formula; symmetry; system; theory; remark; result; experimental value
CuTl5; P4/mmm; -; LDA; -; density of states within about 0.2 eV of the Fermi level 0.517 states/eV per atom; -
CsCoS2; Immm; -2.25% biaxial strain in the (100) plane; r²SCAN; -; calculated band gap 0.0 eV; -
TaO; No. 129; -; r²SCAN; -; "density of states within about 0.2 eV of the Fermi level 0.625 states/eV per atom; mean Fermi velocity 3.849 10⁵ m/s"; -
Sb2As2Te3; Pm; at 1.5 GPa; r²SCAN+D3(BJ); -; "longest distance from As to its first shell of neighbours 3.197 Å; change in volume -3.761 %"; -
ordered MgTiIrIn0.5Al0.5; No. 115; +0.5% (001) biaxial strain; GW (G0W0 from PBEsol); -; "onset of strong absorption (10 per μm) 1.693 eV; reflectance at 589 nm 56.56 %; refractive index at 589 nm 6.159; extinction coefficient at 589 nm 2.336; refractive index at 193 nm 1.491; extinction coefficient at 193 nm 2.399"; -
Pb3SnO; No. 221; -; SCAN+rVV10; -; density of states within about 0.2 eV of the Fermi level 0.208 states/eV per atom; -
Y3PdAg2; No. 123; -; WC; -; density of states within about 0.2 eV of the Fermi level 0.722 states/eV per atom; -
Mg2V3O8; No. 12; -; MACE-MPA-0 (machine-learned potential); -; volume 11 Å³/atom; -
α′-Ag3In; Pm-3m; -; PBEsol; -; "density of states within about 0.2 eV of the Fermi level 0.287 states/eV per atom; mean Fermi velocity 12.70 10⁵ m/s"; -
Ta2SiSeTe; No. 156; -2% [1-100] uniaxial strain; LDA; -; density of states within about 0.2 eV of the Fermi level 0.269 states/eV per atom; -
Au6In2Ag; C2/m; -; PBEsol; -; energy of formation -0.1 eV/atom; -
SnPbGe4Si10; No. 38; -; r²SCANh; -; calculated band gap 1.0 eV; -
Mg3CdS4; P-43m; -; LDA (VWN); -; calculated band gap 2.5 eV; -
VMnIrRh; Pmmm; -; LDA; -; volume 13 Å³/atom; -
C8H6Te2; No. 14; P = 1 GPa; HSE06+D3; -; "lattice constant a 9.531 Å; lattice constant b 5.784 Å; lattice constant c 7.964 Å; density 2.895 g/cm³; mean distance to the nearest neighbour 1.239 Å; shortest distance from H to its first shell of neighbours 1.079 Å"; -
In2AlN2Sb; No. 164; -; r²SCAN; -; volume 16 Å³/atom; -
Ba2CoPtN; No. 123; -; MACE-MPA-0 (machine-learned potential); -; volume 23 Å³/atom; -
MnTiSb2; P-3m1; -; HSE06; -; calculated band gap 0.0 eV; -
ordered Sr0.5Ca0.5AuGa; No. 164; -3% uniaxial deformation along [0001], cell otherwise fixed; rSCAN; -; calculated band gap 0.0 eV; -
Sr2CaNAs; No. 74; -; PBEsol; doubtful: the gap is so narrow that the bands may be inverted; hole mass (harmonic mean over directions) 0.179 m_e; -
ordered Sn0.5Ge0.5; No. 38; -0.5% [100] uniaxial strain; r²SCAN; -; "density of states within about 0.2 eV of the Fermi level 0.365 states/eV per atom; uniaxial stress, positive in tension -0.369 GPa"; -
TaWS2Se2; No. 164; -; rVV10; -; volume 21 Å³/atom; -
Dy2BiO2; No. 139; P = 2.5 GPa; PBEsol; -; volume 19 Å³/atom; -
chalcopyrite-type ZnGeP2; -; -1.5% (110) biaxial strain; GAM; -; volume 20 Å³/atom; unstrained ZnGeP2 (I-42d): volume = 20.05 Å³/atom (diffraction)
1T-SiTe2; -; +2.4% [1-100] uniaxial strain; r²SCAN+D4; -; "density of states within about 0.2 eV of the Fermi level 0.399 states/eV per atom; mean Fermi velocity 4.993 10⁵ m/s; energy relative to the unstrained cell 2.584 meV/atom; uniaxial stress, positive in tension 1.330 GPa"; -
Ba2CPNIBr; No. 6; -; DD-r²SCANH; -; calculated smallest direct gap 4.639 eV; -
Au7AgPdSn3; Imm2; -; HSE06; -; calculated band gap 0.0 eV; -
C2H6Mg; No. 14; -; r²SCAN+D3(BJ); -; mean electron mass 0.47 m_e; -
simple cubic Sn; -; -; vdW-DF3-opt2; -; "density of states within about 0.2 eV of the Fermi level 0.600 states/eV per atom; mean Fermi velocity 13.11 10⁵ m/s"; -
RhSeSO8; No. 8; -; SCAN+rVV10; -; largest spin moment on one atom 0.538 μB; -
BaZnGe2O6; R-3; -; WC; without LO-TO splitting; top optical phonon 619 cm-1; -
CsFeSb; No. 129; -; TASK; -; "density of states within about 0.2 eV of the Fermi level 0.587 states/eV per atom; largest spin moment on one atom 3.119 μB"; -